According to PET-OMAD-S (machine-learned potential), Zr4RuN4 (space group I4/m) has a heat of formation of -1.50 eV/atom.
According to HSE06 hybrid DFT, LuZnF5 (space group C2/c) has a calculated lowest direct bandgap of 7.405 eV.
At the r2SCAN meta-GGA level, Cu3AuS2 (space group R32) (under uniaxial strain of +3% in the [0001] direction) shows a calculated lowest direct bandgap of 1.486 eV.
According to DFT (PBEsol), La2Au6Al (space group P-3m1) (+1.6% uniaxial strain along [0001]) (remark: doubtful) has an energy relative to the unstrained structure of 1.080 meV/atom.
At the MS0 level, Sn5S2Se2Te (space group R3m) (at 1 GPa) (remark: doubtful: the cell may not be fully relaxed) shows a volume of 26.3 Å^3/atom.
According to HSE12s, SiSb4Te7 (space group P-3m1) ((0001) in-plane biaxial strain of +2.4%) has a calculated Eg of 0.37 eV.
According to r2SCAN meta-GGA, BaPb3 (space group R-3m) has a calculated Eg of 0.00 eV. In the lab, BaPb3 (R-3m) shows a band gap of 0 eV (a metal, no gap).
According to mTASK, LiTcO4 (space group Cmcm) has a median photon energy hν for optical transitions of 8.053 eV.